L12 Pt3Ga (Pm-3m): calculated and measured properties

Lattice constant a. Measurements give 3.892 Å (γ', AuCu3 type) and 3.893 Å (L1_2). Calculations give 3.908 Å with r2SCAN, 3.871 Å with LDA, 3.941 Å with PBE and 3.889 Å with PBEsol.

Formation energy. Experiment gives -165 kJ/mol, or -0.428 eV/atom (formation enthalpy, powder, direct synthesis calorimetry at 1373 K). Calculations give -0.441 eV/atom with WC, -0.443 eV/atom with MACE-MPA-0 (machine-learned potential), -0.437 eV/atom with PET-OMat-S (machine-learned potential), -0.448 eV/atom with SevenNet-l3i5 (machine-learned potential), -0.442 eV/atom with PBE+rVV10L, -0.59 eV/atom with HSE06, -0.433 eV/atom with PBE, -0.434 eV/atom with LAK, -0.484 eV/atom with RPA@r2SCAN, -0.459 eV/atom with r2SCAN, -0.414 eV/atom with BEEF-vdW, -0.45 eV/atom with PET-OMAD-S (machine-learned potential), -0.455 eV/atom with PBEsol and -0.466 eV/atom with PET-MAD-S 1.6 (machine-learned potential).